post-perovskite MgGeO3, point defect In(Ge), doped with 8.33% indium by r2SCAN → net spin moment of the cell 1 μB, largest spin moment on one atom 0.096 μB
TaNaOCl4, 2D slab by LDA → ionization energy 8.0 eV
Mn4NbZr [P-3m1], (10-10) face, thickness t = 4.2 Å by r2SCAN → density of states within about 0.2 eV of the Fermi level 0.918 states/eV per atom, spin polarisation near the Fermi level -4.15 %, largest spin moment on one atom 4.051 μB
Mo2WVSi8 [Cmm2] by PET-OMat-S (machine-learned potential) (remark: without LO-TO splitting) → top optical phonon 432 cm-1
Y3AlSe2 [Immm], (001) surface, 12.7 Å film by HSE12s → work function 2.7 eV
AgAu2Mn [I-4m2] by PBEsol → net moment 1.1 μB/atom
Fe2GeO5 [Cmcm] by rigid-ion Morse (force field) (remark: without LO-TO splitting) → top optical phonon 964 cm-1
Zn2Pt3La2 [P21/m], point defect Au(Zn), 1 out of 8 by r2SCAN → substitution energy 0.2 eV
Y2IrNi3Ga4 [P-4m2], neutral Ga vacancy (site 1 of 3), 30-atom cell by PBEsol → mean outward shift of the defect site's first shell of neighbours -0.769 Å, largest shift of a host atom 0.770 Å
2H-Ag, (10-11) face, thickness t = 10.9 Å by r2SCAN+D3(BJ) → surface energy 1.3 J/m2; vs experiment: Ag (Fm-3m): mean surface energy = 1.1 J/m²
Fe5Ga [Cmmm], (100) surface, 7.8 Å film by HSE06 → net moment 2.4 μB/atom
GeSi6C [Amm2], point defect Sb(Ge), 1 out of 4 by SCAN+rVV10 → density of states within about 0.4 eV of the Fermi level 0.112 states/eV per atom
NiPtRhW [I-4m2], (100) face, thickness t = 9.5 Å by r2SCAN → surface energy 2.9 J/m2
SiC [Amm2], point defect V(C)⁰ (next to 4 Si), 48-atom supercell, C-rich conditions by r2SCAN → defect formation energy 2.1 eV
U2Pt2In [P4/mbm], (100) surface, 11.5 Å film by PBEsol+D3(BJ)-ATM (remark: not the ground state) → surface energy 2.5 J/m2
GaIn4Sc5 [P4/mmm], (110) face, thickness t = 9.0 Å by LDA (remark: doubtful: it includes the strain energy of another functional's geometry) → surface energy 1.3 J/m2
RbCrVCl6 [P312] by PBEsol → bulk modulus 22 GPa
Sn2Ta [Fddd] by PBEsol → volume 22 Å³/atom; vs experiment: volume = 22.04 Å³/atom (diffraction)
HfTi7N4 [Imm2], (010) surface, 10.4 Å film by HSE06 (remark: doubtful: it includes the strain energy of another functional's geometry) → surface energy 2.5 J/m2
Ga3In3P4As2 [Pmm2], point defect V(In)⁰ (next to 2 As and 2 P), supercell size: 24 atoms, reference: pure elements by MACE-MPA-0 (machine-learned potential) → defect formation energy 2.1 eV
TiHfC2, slab cut parallel to the (100) plane, ~10 Å slab cut parallel to {110} of the cubic parent structure, with Cr occupying the outermost Ti sites by r2SCAN → density of states within about 0.2 eV of the Fermi level 0.254 states/eV per atom, spin polarisation near the Fermi level 41.79 %, largest spin moment on one atom 2.484 μB
Pd8Fe2Cr [C2/m], (100) face, thickness t = 13.2 Å by HSE06 (remark: not the ground state) → work function 4.3 eV
TaTi2ZrN [P4/mmm] by r2SCAN → density 8.115 g/cm³, mean distance to the nearest neighbour 2.287 Å, mean distance from Ti to its 2 nearest neighbours 2.077 Å, mean distance from Zr to its 2 nearest neighbours 2.264 Å
Zr2HfSc [Pnma], (001) face, thickness t = 6.4 Å by HSE06 → work function 3.3 eV